DFT results

Measurements on unstrained Tl2ZnF4 (K2NiF4 type, I4/mmm) find a = 4.105, c = 14.1 Å. At the HSE06 level, tetragonal Tl2ZnF4 (I4/mmm) ((001) plane strained biaxially by -2%) shows a lattice parameter a of 4.067 Å, a lattice constant c of 14.60 Å, a volumetric mass density of 7.570 g/cc, an average distance from each atom to its closest neighbor of 2.276 Å, a shortest bond length from Tl to its first coordination sphere of 2.878 Å and a distance from thallium to the furthest atom in its first coordination sphere of 3.101 Å.

When CIN (hexagonal, R3m) at ambient pressure is measured, a = 6.87, c = 6.02 Å. According to HSE06+D3, rhombohedral CIN (R3m) (under an applied pressure of 2 GPa) has a lattice parameter a of 6.408 Å, a lattice constant c of 5.780 Å, a volumetric mass density of 3.707 g/cc, an average distance from each atom to its closest neighbor of 1.437 Å, a shortest bond length from I to its first coordination sphere of 1.998 Å and a distance from iodine to the furthest atom in its first coordination sphere of 1.998 Å.

Measurements on SrSnO3 (perovskite, Pnma) at ambient pressure find a density of 6.434 g/cm³ (from unit-cell volume). At the HSE06 level, orthorhombic SrSnO3 (Imma) (under an applied pressure of 5 GPa) shows a lattice parameter a of 5.659 Å, a lattice parameter b of 7.966 Å, a lattice constant c of 5.712 Å, a volumetric mass density of 6.561 g/cc, an average distance from each atom to its closest neighbor of 2.123 Å and a shortest bond length from O to its first coordination sphere of 2.036 Å.

Measurements on unstrained Cu2Al3 (P-3m1) find a = 4.106, c = 5.094 Å (powder). According to r2SCAN, trigonal Cu2Al3 (P-3m1) (+0.8% [1-100] uniaxial strain) has a lattice parameter a of 4.119 Å, a lattice constant c of 4.987 Å, a volumetric mass density of 4.743 g/cc, an average distance from each atom to its closest neighbor of 2.456 Å, a shortest bond length from Al to its first coordination sphere of 2.445 Å and a distance from aluminum to the furthest atom in its first coordination sphere of 2.972 Å.

According to r2SCAN, monoclinic Fe5Si (C2/m) (nonmagnetic calculation) has a lattice parameter a of 7.999 Å, a lattice parameter b of 2.482 Å, a lattice constant c of 6.736 Å, a volumetric mass density of 8.372 g/cc and an average distance from each atom to its closest neighbor of 2.391 Å.

At the r2SCAN level, rhombohedral RaMoF6 (R-3m) ((11-20) plane strained biaxially by -2%) shows a lattice parameter a of 7.559 Å, a lattice constant c of 7.304 Å, a volumetric mass density of 5.912 g/cc, an average distance from each atom to its closest neighbor of 2.060 Å, a shortest bond length from F to its first coordination sphere of 1.939 Å and a distance from fluorine to the furthest atom in its first coordination sphere of 1.971 Å.

At the r2SCAN level, tetragonal Sc5Co4Pd (P4/mmm) ((001) plane strained biaxially by -2%) shows a lattice parameter a of 3.031 Å, a lattice constant c of 16.50 Å, a volumetric mass density of 6.213 g/cc, an average distance from each atom to its closest neighbor of 2.681 Å, a shortest bond length from Pd to its first coordination sphere of 2.857 Å and a distance from palladium to the furthest atom in its first coordination sphere of 3.459 Å.

Experimentally, C5FeO5 (C2/c) has a = 11.71, b = 6.8, c = 9.28 Å (X-ray diffraction, on the paper's own axes). According to r2SCAN+D3(BJ), monoclinic C5FeO5 (C2/c) (under an applied pressure of 6 GPa) has a lattice parameter a of 10.72 Å, a lattice parameter b of 6.169 Å, a lattice constant c of 8.400 Å, a volumetric mass density of 2.484 g/cc, an average distance from each atom to its closest neighbor of 1.196 Å and a shortest bond length from O to its first coordination sphere of 1.137 Å.

According to r2SCAN+rVV10, monoclinic Ge4SeTe3 (Pm) (-0.8% [100] uniaxial strain) has a lattice parameter a of 4.281 Å, a lattice parameter b of 4.121 Å, a lattice constant c of 11.93 Å, a volumetric mass density of 5.948 g/cc, an average distance from each atom to its closest neighbor of 2.737 Å and a shortest bond length from Te to its first coordination sphere of 2.796 Å.

According to r2SCAN, tetragonal Sc5PdGe4 (P4/mmm) has a lattice parameter a of 3.144 Å, a lattice constant c of 18.78 Å, a volumetric mass density of 5.560 g/cc and an average distance from each atom to its closest neighbor of 2.897 Å.

When unstrained AgSbS2 (miargyrite, C2/c) is measured, the density is 5.25 g/cm³. At the HSE06 level, orthorhombic AgSbS2 (Pnma) ((010) plane strained biaxially by +0.5%) shows a lattice parameter a of 6.325 Å, a lattice parameter b of 3.870 Å, a lattice constant c of 15.76 Å, a volumetric mass density of 5.058 g/cc, an average distance from each atom to its closest neighbor of 2.492 Å and a shortest bond length from Ag to its first coordination sphere of 2.563 Å.

According to r2SCAN, trigonal Ti3VC2P2 (P-3m1) (+2.4% [0001] uniaxial strain) has a lattice parameter a of 3.131 Å, a lattice constant c of 23.11 Å, a volumetric mass density of 4.748 g/cc, an average distance from each atom to its closest neighbor of 2.225 Å, a shortest bond length from V to its first coordination sphere of 2.113 Å and a distance from vanadium to the furthest atom in its first coordination sphere of 2.113 Å.

According to PBEsol, tetragonal Ti2CrN3 (I4/mmm) ((001) plane strained biaxially by -1.5%) has a lattice parameter a of 2.910 Å, a lattice constant c of 12.52 Å, a volumetric mass density of 5.946 g/cc, an average distance from each atom to its closest neighbor of 2.024 Å, a shortest bond length from Ti to its first coordination sphere of 1.989 Å and a distance from titanium to the furthest atom in its first coordination sphere of 2.191 Å.

At the rVV10 level, C18H12N2Se2 (P-1) (at 6 GPa) shows a lattice parameter a of 3.241 Å, a lattice parameter b of 7.660 Å, a lattice constant c of 12.33 Å, a volumetric mass density of 2.327 g/cc, an average distance from each atom to its closest neighbor of 1.195 Å and a shortest bond length from C to its first coordination sphere of 1.082 Å.

At the r2SCAN level, tetragonal In5PAs4 (I4/mmm) shows a lattice parameter a of 3.988 Å, a lattice constant c of 28.32 Å, a volumetric mass density of 6.672 g/cc and an average distance from each atom to its closest neighbor of 2.797 Å.

According to r2SCAN+rVV10, trigonal NbMo2Se4Te2 (P3m1) has a lattice parameter a of 3.436 Å, a lattice constant c of 20.66 Å, a volumetric mass density of 6.727 g/cc and an average distance from each atom to its closest neighbor of 2.621 Å.